DFT results

Crystal	Space group	System	experiment	Theory	Remark	Result
Ti$_2$PtSi$_2$ (titanium platinum silicide)	P4/mbm	-	-	WC	-	theoretical band gap 0.0 eV
wurtzite InP	P63mc	Bi substituting for In, 1 in 24	InP (P63mc): band gap 1.42 eV (nanostructure, 300 K, photoluminescence)	HSE06	-	theoretical widest gap near the Fermi level 0.911 eV; theoretical gap between filled and empty levels 0.911 eV
(1 0 0)-oriented Ti$_4$Nb$_2$CN$_5$ surface	C2/m	4.5 Å film	-	r2SCAN+D3(BJ)	doubtful: it includes the strain energy of another functional's geometry	surface energy 3.3 J/m²
(10$\bar{1}$0)-oriented Ta$_2$Mo$_2$CN surface	P$\bar{3}$m1	13.4 Å film	-	HSE03+SOC	-	density of states within about 0.2 eV of the Fermi level 0.561 states/eV per atom
Al2Se3	P3m1	neutral H interstitial, 45-atom cell, Se-rich	-	MACE-MPA-0 (machine-learned potential)	doubtful: it includes the strain energy of another functional's geometry	formation energy 0.2 eV
intermetallic Sr$_2$Cu$_3$InSn$_4$	P$\bar{4}$m2	-	-	PBEsol	-	density of states within about 0.4 eV of the Fermi level 0.325 states/eV per atom
(1 1 0)-oriented intermetallic Pt$_7$Sn$_3$ surface	C2/m	7.6 Å film	-	PBEsol	-	mean distance to the nearest neighbour 2.661 Å; distance between the film's outermost nuclei 6.514 Å; shortest distance between two atoms 2.625 Å
ordered Na$_{0.75}$Li$_{0.25}$CN	Pm	-	-	PBEsol	-	mean distance from Li to its 4 nearest neighbours 2.170 Å; mean distance from Na to its 4 nearest neighbours 2.438 Å
discandium carbide	P$\bar{3}$m1	Ca incorporated on the Sc sublattice, 1 in 18	-	MACE-MPA-0 (machine-learned potential)	-	substitution energy 1.2 eV
CrCo2	Cmcm	(010) surface, 12.8 Å film	-	PBEsol	-	density of states within about 0.2 eV of the Fermi level 1.176 states/eV per atom; spin polarisation near the Fermi level -7.60 %; largest spin moment on one atom 1.011 μB
ordered SnSTe$_{0.25}$Se$_{0.75}$	Pm	-	-	r2SCAN+D3(BJ)	-	formation energy -0.4 eV per atom
intermetallic Rh$_7$In$_3$	C2/m	-	-	PBEsol	without LO-TO splitting	highest zone-center phonon frequency 229 cm⁻¹
Ir2Rh	I41/amd	(001) surface, 5.7 Å film	-	optB88-vdW	-	work function 5.4 eV
(0 1 0)-oriented K$_2$N$_2$Cl surface	C2/m	10.5 Å film	-	HSE06	doubtful: it includes the strain energy of another functional's geometry	surface energy 0.2 J/m²
ScRhCuSi2	I-4m2	(100) surface, 7.7 Å film	-	AM05	-	density of states within about 0.2 eV of the Fermi level 0.576 states/eV per atom
monoclinic In2AlGaCo3	C2/m	-	-	r²SCAN	-	volume 15 Å³ per atom